r2SCAN predicts that a neutral missing oxygen atom in ordered Hf0.75Zr0.25O2 (space group P1, No. 1) has a change of the net moment by a vacancy of 0.00 μB.
r2SCAN+rVV10 predicts that Zr3AlC (space group Pm-3m) has a shear modulus of 87 GPa and a Young's modulus of 217 GPa.
r2SCAN predicts that Hf2ZnSb3 (space group P-4m2) has a bulk modulus of 98 GPa.
r2SCAN+rVV10 predicts that Cd4Se3S (space group Pmm2) has a computed least direct gap of 1.09 eV.
r2SCAN gives GdGa3 (space group P63/mmc) a bulk modulus of 76 GPa.
r2SCAN gives the (110) surface of V6CoRh (space group Pm-3) a surface energy of 3.08 J/m².
r2SCAN+DMFT at 600 K with a fixed double counting predicts that Fe6CoSi (space group P4/mmm) (double counting: fixed, kelvin: 600) has a magnetic ions' share of the states at the poorer edge of the gap by DMFT, taken as 0 if there is no gap or a wide band sets it of 0.00 %.
r2SCAN+rVV10 predicts that the thallium indium sulfide TlIn3S5 (space group C2/m, No. 12) has a volume of 23.7 Å³ per atom. Measurements on it find a volume of 23.56 Å³/atom (diffraction).
r2SCAN+U+rVV10 predicts that LaNi4As3O12 (space group P1, No. 1) has a density of 5.75 g/cm³ and an energy above competing phases of 163 meV/atom.
r2SCAN+U gives the (010) facet of vanadium monoxide (VO) (space group Pmmn, No. 59) an ionization energy of 2.13 eV.
QSGW with the vertex gives Ga2MgTe2Se2 (space group C2, No. 5) a band gap by QSGW with the vertex of 2.95 eV and a least direct gap by QSGW with the vertex of 2.95 eV.
HSE06 predicts that CaAlO4B (space group Ccc2, No. 37) has a computed least direct gap of 6.59 eV.